{"formula": "Zn4MgSe4Te", "sg": "Imm2, orthorhombic", "xc": "r2SCAN", "volume [A^3/atom]": 24.6}
{"formula": "WNbS3Te", "sg": "P3m1, trigonal", "xc": "LDA", "volume [A^3/atom]": 19.2}
{"formula": "Al2GaP2Sb", "sg": "P3m1, trigonal", "xc": "PBEsol", "volume [A^3/atom]": 23.0}
{"formula": "PtB3", "sg": "P-6m2", "xc": "MS-B86bl", "volume [A^3/atom]": 8.8}
{"formula": "β-Li3Sb", "xc": "WC", "volume [A^3/atom]": 17.3, "expt.": "volume = 17.75 Å³/atom (diffraction)"}
{"formula": "SnO (tin oxide)", "sg": "Pca2_1, orthorhombic", "xc": "LDA", "volume [A^3/atom]": 17.4, "expt.": "SnO (P4/nmm): volume = 17.46 Å³/atom (diffraction)"}
{"formula": "Sn2TiTe6 (tin titanium telluride)", "sg": "C2/m, monoclinic", "xc": "rVV10", "volume [A^3/atom]": 31.8}
{"formula": "intermetallic Hf2RuZn", "sg": "Fm-3m, cubic", "xc": "HSE06", "volume [A^3/atom]": 17.6}
{"formula": "AlP (aluminum phosphide)", "sg": "P4_2/mnm, tetragonal", "case": "ε_biax = +3% in the (100) plane", "xc": "PET-OMat-S+D3(BJ) (machine-learned potential)", "volume [A^3/atom]": 21.5}
{"formula": "Hf2CAs", "sg": "R3m, rhombohedral", "xc": "PET-MAD-S 1.6 (machine-learned potential)", "volume [A^3/atom]": 15.7}
{"formula": "ScIn2GaN4 (scandium indium gallium nitride)", "sg": "Pmm2, orthorhombic", "xc": "HSE06", "volume [A^3/atom]": 11.5}
{"formula": "ZrTiPt2Si2 (zirconium titanium platinum silicide)", "sg": "P-4m2, tetragonal", "case": "ε_biax = -1.5% in the (001) plane", "xc": "sX-LDA", "volume [A^3/atom]": 17.0}
{"formula": "intermetallic HfNb2Au", "sg": "P4/mmm, tetragonal", "xc": "HSE06", "volume [A^3/atom]": 18.7}
{"formula": "intermetallic Co5Ir", "sg": "C2/m, monoclinic", "xc": "r2SCAN", "remark": "doubtful", "volume [A^3/atom]": 11.7}
{"formula": "LaVO4 (lanthanum vanadium oxide)", "sg": "I4_1/a, tetragonal", "case": "initial space group I41/a", "xc": "LDA", "volume [A^3/atom]": 12.8, "expt.": "LaVO4 (P21/c): volume = 13.91 Å³/atom (diffraction)"}
{"formula": "Sn2PbZnP3Sb", "sg": "P1, triclinic", "xc": "LDA", "volume [A^3/atom]": 25.9}